| Formula | Space group | System | Method | Remark | Result | measured |
|---|---|---|---|---|---|---|
| Ta2NbCN2 | No. 6 | - | DFT-PBEsol | - | density of states within about 0.2 eV of the Fermi level 0.228 states/eV per atom | - |
| CdZnSe2 | No. 8 | -2.4% biaxial strain in the (001) plane | HSE06@PBE | - | calculated smallest direct gap 1.771 eV | unstrained CdZnSe2 (alloy, F-43m): band gap 2.1 eV (experimental value quoted from Adachi's 2009 compilation) |
| LaCeNiO4 | No. 107 | -1.5% biaxial strain in the (001) plane | DFT-PBE | doubtful | volume 12.9 Å³/atom | - |
| epsilon-Ag3Sn | Pmmn | +2.25% uniaxial strain along [100] | LAK | - | density of states within about 0.2 eV of the Fermi level 0.262 states/eV per atom | - |
| C15 CaAl2 | No. 227 | +2% biaxial strain in the (001) plane | DFT (LDA) | - | volume 20.7 Å³/atom | unstrained CaAl2 (Fd-3m): volume 21.49 Å³/atom (diffraction) |
| Bi2Al4O9 | Pbam | - | DFT-PBE | - | calculated band gap 2.76 eV | - |
| CsSrI3 | No. 221 | - | PBE+D3 | - | volume 51.7 Å³/atom | - |
| MgInNH2 | P-6m2 | - | rev-vdW-DF2 | - | volume 18.9 Å³/atom | - |
| Bi2Sb4Se2Te7 | Cm | +1.5% biaxial strain in the (100) plane | PBE+D3(BJ) | - | calculated smallest direct gap 0.221 eV | - |
| YInN2 | P4/mmm | - | SevenNet-0 (machine-learned potential) | - | energy relative to the P4/nmm order -25.19 meV/atom | - |
| Sr2NbTiO6 | No. 87 | - | DFT-PBEsol | - | elastic constant C33 360.1 GPa; elastic constant C44 36.88 GPa; Poisson's ratio (Hill average) 0.325; longitudinal speed of sound in a polycrystal 7.020 km/s; transverse speed of sound in a polycrystal 3.576 km/s; elastic Debye temperature 516.5 K | - |
| hexagonal WO3 | No. 191 | - | DFT (LDA) | - | calculated smallest direct gap 1.252 eV | WO3 (P21/c): smallest direct gap 3.5 eV (direct optical gap, photoelectrochemical) |
| InGa5As6 | No. 156 | -1% uniaxial strain along [0001] | DFT-PBEsol | - | volume 23.4 Å³/atom | - |
| As3SbSeTe5 | Cm | - | PET-OMAD-S (machine-learned potential) | - | bulk modulus 39 GPa | - |
| HfRe | P-6m2 | - | DFT-PBE | - | calculated band gap 0.00 eV | - |
| ScGa3Al2N6 | No. 8 | +0.75% uniaxial strain along [100] | PET-OMAD-S (machine-learned potential) | - | volume 11.5 Å³/atom | - |